Task: estimate the GW (G0W0@r²SCAN) result for RbNCO [R3m].
Answer: theoretical energy band gap 7.6 eV

Task: estimate the LDA result for NbP6O12 [R-3] (under biaxial strain of +2.4% in the (0001) plane, other dimensions fixed).
Answer: D(E) averaged from about 0.4 eV below to about 0.4 eV above EF 0.286 states/eV per atom

Q: What does LDA give for SnAs4Se7 [P-3m1] (on the lattice of SnSb4Se7)?
A: The D(E) averaged from about 0.4 eV below to about 0.4 eV above EF is 0.281 states/eV per atom.

Task: estimate the PBEsol+D3(BJ)+SOC result for IrB [Cmcm] ((010) in-plane biaxial strain of +1.5%).
Answer: volume per atom 11 Å³/atom

Q: What does HSE give for YSc2Al2N5 [R3m] ((0001) in-plane biaxial strain of -3%)?
A: The theoretical Eg^dir is 1.823 eV.

Task: estimate the r²SCAN-L result for PdIn2Br4Cl2 [I4/mmm] (ε_[001] = -1.5%, uniaxial).
Answer: theoretical energy band gap 0.0 eV

Q: What does GGA-PBEsol give for Cs6OS2 [P-3m1] (at 0.5 GPa)?
A: The volume per atom is 34 Å³/atom.

Q: What does r²SCAN give for Cd3PbSe2Te2 [Fmm2]?
A: The calculated density is 5.817 g/cm3, the average nearest-neighbor distance is 2.742 Å, the unit-cell parameter a is 8.930 Å, the lattice constant b is 9.819 Å, the lattice parameter c is 12.47 Å and the average distance from the Cd site to its 6 nearest neighbors is 3.285 Å.

Q: What does r²SCAN give for MgAu2SiS2TeSe [Cc]?
A: The calculated density is 6.005 g/cm3, the average nearest-neighbor distance is 2.352 Å, the unit-cell parameter a is 11.49 Å, the lattice constant b is 8.077 Å, the lattice parameter c is 8.548 Å and the ∠(a, c) of the conventional cell is 90.84 deg.

Q: What does r²SCAN give for trirutile NiTa2O6?
A: The volume per atom is 11 Å³/atom.
In experiments on it, the volume is 11.33 Å³/atom (diffraction).

Task: estimate the LDA (VWN) result for YPt4Ag [F-43m] (fixed CaPt4Ag cell).
Answer: D(E) averaged from about 0.2 eV below to about 0.2 eV above EF 0.680 states/eV per atom

Q: What does LDA give for Sr3Zn [P4/mmm] ((001) in-plane biaxial strain of +2%)?
A: The volume per atom is 35 Å³/atom.

Task: estimate the GGA-PBEsol result for Pb2CdSTe2 [I4/mmm].
Answer: formation energy -0.3 eV/atom

Q: What does PET-OMAD-S (machine-learned potential) give for GaB5N3Sb3 [Cm]?
A: The wavenumber of the lowest-lying optical phonon at the Brillouin zone centre (negative if imaginary) is -51.77 1/cm.

Q: What does HLE17 give for C4H6Cl10Si4 [P-1]?
A: The hole eff. mass (directional harmonic avg.) is 2.740 m₀.

Q: What does SG4 give for Co2TaSi2 [I4/mmm]?
A: The volume per atom is 12 Å³/atom.